Calculated properties

* Ta2VMnCo2 [C2/m, No. 12]: optB88-vdW magnetic moment per atom 0.20 Bohr magnetons per atom
* Pb2ZnSnSe4 [P2/m, No. 10]: GGA-PBEsol softest optical mode frequency at q = 0 (negative if unstable) -39.65 cm^-1
* Hg4SiGe3Te4 [P3m1, No. 156]: r2SCAN meta-GGA cell volume per atom 28.4 A^3/atom
* MgZnO2 [R-3m, No. 166]: HSE06+BSE binding energy of the first direct exciton 0.416 eV, index of refraction n at a wavelength of 589 nm accounting for electron-hole attraction 1.955
* D022 VAl3 [I4/mmm, No. 139], under biaxial strain of +1% in the (110) plane: HISS total energy per atom referenced to zero strain 3.113 meV per atom, average of the two in-plane principal stresses (tension taken as positive) 3.433 GPa
* CdZn4Te5 [Imm2]: Stillinger-Weber (force field) softest optical mode frequency at q = 0 (negative if unstable) 46.20 cm^-1
* Ni3Sn4 [C2/m, No. 12]: r2SCAN meta-GGA cell volume per atom 17.7 A^3/atom [expt.: volume 17.86 Å³/atom (diffraction)]
* A15 V3Ir [Pm-3n, No. 223], uniaxial strain ε = +1.5% along [001]: r2SCAN meta-GGA (remark: without LO-TO splitting) top zone-centre optical mode 343 cm^-1
* InGaAl6N8 [P3m1, No. 156]: PET-MAD-S 1.6 (machine-learned potential) incompressibility 183 GPa
* Ga5N2P3 [R3m, No. 160]: PET-MAD-S 1.6+D3(BJ) (machine-learned potential) (remark: without LO-TO splitting) top zone-centre optical mode 651 cm^-1
* Cr2Co [Fd-3m, No. 227], under biaxial strain of -0.5% in the (111) plane: HSE06 hybrid DFT calculated bandgap energy 0.00 eV
* AgPS3 [Immm, No. 71]: GGA-PBEsol calculated bandgap energy 0.63 eV
* YScIn2N4 [C2/m, No. 12], under biaxial strain of +1.2% in the (001) plane: r2SCAN meta-GGA cell volume per atom 13.0 A^3/atom
* NiCd3O4 [Pmmm, No. 47]: GGA-PBEsol E_form -0.87 eV atom⁻¹
* K2BaTa2O7 [I4/mmm], at 4 GPa: r2SCAN meta-GGA cell volume per atom 14.2 A^3/atom
* Cs2Cd2SSe2 [C2/m, No. 12], under biaxial strain of -1% in the (100) plane: HSE06 hybrid DFT cell length a 14.53 Å, unit-cell parameter b 4.409 Å, unit cell dimension c 8.724 Å, density ρ 4.756 g cm⁻³, average nearest-neighbor distance ⟨dNN⟩ 2.804 Å, shortest S nearest-neighbour distance 2.487 Å